Calculated properties

Compound, Symmetry, Theory, Remark, Calculated E_gap [eV], experiment
Ag3VO4, I-42m, r2SCAN+rVV10, -, 0.77, -
foordite (SnNb2O6), -, HSE06, -, 2.45, "optical gap = 2.33 eV (roughly, with about 2.45 eV in most powders from a flux, at an unstated temperature, by diffuse reflectance)"
RbBa2Nb3O10, "P4/mmm, #123", HSE06, -, 2.81, -
RbBaIrH6, F-43m, DD-r2SCANH with spin-orbit coupling, -, 5.24, -
Sn4P3, R-3m, r2SCAN+rVV10, -, 0.00, -
Be3B, "Cmcm, #63", r2SCAN+rVV10, -, 0.00, -
YCl3, "C2/m, #12", HSE06, -, 6.02, -
TlHoS2, R-3m, r2SCAN+rVV10, 4f levels left out, 1.66, -
Cs2SnBi2, "Ibam, #72", HSE06, -, 0.91, -
CaAgVO4, "Cmcm, #63", DD-r2SCANH with spin-orbit coupling, -, 4.59, -
GeSi4Te2, "R-3m, #166", r2SCAN, -, 0.00, -
Sr3SnS4, "R3m, #160", G0W0 with spin-orbit coupling, -, 1.91, -
TlCdF3, Pm-3m, rev-vdW-DF2, -, 3.76, -
NaLi4InO4, "Pmmn, #59", HSE06, -, 3.81, -
CdZrO3, "R3c, #161", r2SCAN+rVV10, -, 3.20, -
Ca2InTe2I3, P3m1, HSE06, -, 1.45, -
BaPb3Ti4O12, "I4mm, #107", HSE06, -, 3.20, -
K4B10O15(OH)4, "C2/c, #15", HSE06, -, 7.01, -
MgCd2TeO6, R3, HSE06, -, 3.16, -
CaSmAlO4, "I4mm, #107", r2SCAN, 4f levels left out, 3.79, -
LiSrAs, Pnma, HSE06, -, 1.69, -
BiFeO4, Cmmm, r2SCAN, -, 0.00, -
Mg3InSb3, P63mc, r2SCAN, -, 0.00, -
Zn(CN)(NH2), Pmc21, HSE06, -, 4.70, -
Sr2YVO6, P21/c, HSE06, -, 3.08, -
Hf2SnO5, Amm2, HSE06, -, 3.05, -
Ba3Ti2O7, "I4/mmm, #139", HSE06, -, 3.39, -
WO3, "Cmcm, #63", HSE06, -, 2.07, WO3 (phase not stated): band gap = 2.8 eV (orthorhombic)
Lu2Cu2SeS3, "P3m1, #156", HSE06, -, 2.23, -
Ba2AlH7, "C2/c, #15", G0W0 with spin-orbit coupling, -, 5.05, -
ZrNiGa, "P-62m, #189", r2SCAN+rVV10, -, 0.00, -
TlTaOI4, C2/m, r2SCAN+rVV10, -, 0.89, -